Calculated properties

According to r2SCAN+U+rVV10, Mn4(C2O4)(PO4)2·2H2O in P2_1/c has a cell volume per atom of 11 Å^3/atom. In the lab, it shows a volume of 11.57 Å³/atom (296 K, diffraction). At the r2SCAN level, Ca2Ag3Al2 in C2/m shows a cell volume per atom of 22 Å^3/atom. At the r2SCAN+U level, Na6MnO4 in P6_3mc shows a cell volume per atom of 13 Å^3/atom. At the r2SCAN+rVV10 level, RbMnAuS2 in Cmme shows a cell volume per atom of 24 Å^3/atom. At the r2SCAN level, TiTaMoRu in F-43m shows a cell volume per atom of 16 Å^3/atom. At the r2SCAN level, CuRh2O6 in Pmn21 shows a cell volume per atom of 10 Å^3/atom. At the r2SCAN level, Rb6CdF8 in Fm-3m shows a cell volume per atom of 23 Å^3/atom. At the r2SCAN level, Cu2Au4AlSn in R-3m shows a cell volume per atom of 16 Å^3/atom. At the r2SCAN+rVV10 level, BaLaCuTeSeS in Pnma shows a cell volume per atom of 27 Å^3/atom. According to r2SCAN, Ba2Mg5Ag5 in Pmmm has a cell volume per atom of 25 Å^3/atom. According to r2SCAN+rVV10, C4H6MnN6O3 in P2_1/c has a cell volume per atom of 11 Å^3/atom. Measurements on C4H6MnN6O3 (P21/c) find a volume of 11.75 Å³/atom (123 K, diffraction). According to r2SCAN, Sc8AsP3Te3 in R-3m has a cell volume per atom of 23 Å^3/atom.